- cubic NbRuP (niobium ruthenium phosphide) (F-43m): DFT (r2SCAN) εs 33
- orthorhombic GeO2 (Pbca), in the TiO2 lattice: DFT (PBEsol) (remark: doubtful) εs 18 [experiment: unstrained GeO2 (P42/mnm): static permittivity = 14.5 (single crystal, in the basal plane, infrared reflectance)]
- trigonal MgCa2F6 (magnesium calcium fluoride) (P-31m): DFT (PBEsol) εs 7
- tetragonal KHI2 (I4/mcm): DFT (r2SCAN) εs 10
- orthorhombic Ba6ZrTe3Se5 (Fmm2): DFT (PBEsol) εs 15
- orthorhombic RbHS (Cmcm), (001)-plane biaxial strain: +2%, cell clamped out of plane: DFT (PBEsol) εs 7
- wurtzite BAs (P63mc), at 8 GPa: DFT (PBEsol) εs 10
- monoclinic Pb2Sb2O7 (C2/m): SOGGA εs 15
- rhombohedral CsBiSe2 (cesium bismuth selenide) (R3m): DFT (PBEsol) (remark: doubtful) εs 31
- orthorhombic CdHOF (Pmn21): r2SCAN+D3(BJ) εs 8
- y-Y2Si2O7: DFT (r2SCAN) εs 9
- hexagonal CaTe (calcium telluride) (P63/mmc), under an applied pressure of 1.5 GPa: DFT (PBEsol) εs 12
- triclinic LiMgBO3 (P-1): DFT (PBEsol) εs 6
- tetragonal Sn3GeO8 (P-4m2): DFT (r2SCAN) εs 15
- CdBe3S3Se (Pmm2): r2SCAN+D3(BJ) εs 8
- monoclinic Mg2SnGeO6 (C2/m): DFT (r2SCAN) εs 18